Calculated properties

crystal  space group  method  remark  magnetic moment per atom [μ_B/atom]  observed
Fr2CoCl6  Fm-3m, No. 225  r²SCAN+U+rVV10  -  0.00  -
BaSrNiIr  R3m  r²SCAN+rVV10  -  0.00  -
CaAg2F6  P-1, No. 2  r²SCAN+rVV10  -  0.00  -
Cs8I3Br4  C2/m, No. 12  r²SCAN+rVV10  -  0.00  -
CsUS2  R-3m, No. 166  r²SCAN+rVV10  -  0.75  -
α-lithium iridate  -  r²SCAN+D3  -  0.00  -
AgPu(PO4)2  P-1, No. 2  DFT-r2SCAN  -  0.00  -
Sr5BiP2  I4/mcm  r²SCAN+rVV10  -  0.00  -
delafossite cuprous ferrite  R-3m, No. 166  HSEsol  in its own antiferromagnetic order  0.00  saturation moment per atom = 1.25 μB (delafossite, rhombohedral, powder, in a saturating field, 8 K, pulsed-field magnetization)
SrCa2Al  P4/mmm, No. 123  DFT-r2SCAN  -  0.00  -
K3Sc2NpSe6  C2/m, No. 12  r²SCAN+rVV10  -  0.33  -
K8I3Cl4  C2/m, No. 12  r²SCAN+rVV10  -  0.00  -
Ca2Cu  C2/m, No. 12  DFT-r2SCAN  -  0.00  -
Ca2FeMoO6  P2_1/c, No. 14  r²SCAN+U  -  0.40  saturation moment per atom = 0.37 μB (monoclinic double perovskite, ceramic, SQUID magnetometry)
Rb6CuF12  R-3, No. 148  DFT-r2SCAN  -  0.05  -
Ni(CO3)(O2)  P1, No. 1  r²SCAN+U+rVV10  -  0.00  -
Ba2SrAg  P4mm, No. 99  DFT-r2SCAN  -  0.02  -
TlTi2Cl8  P-1, No. 2  r²SCAN+U+rVV10  -  0.09  -
RbAg2MnBr8  P-1, No. 2  r²SCAN+U+rVV10  -  0.00  -
Ba4AsSe2  Cmcm  r²SCAN+rVV10  -  0.00  -
HfRuRhSn  I-4m2  DFT-r2SCAN  -  0.00  -
Ca5Ag  C2/m, No. 12  DFT-r2SCAN  -  0.00  -
MnFeGa12  Pm, No. 6  DFT-r2SCAN  -  0.00  -
Cs2NiI4  P4/mmm  r²SCAN+U+rVV10  -  0.00  -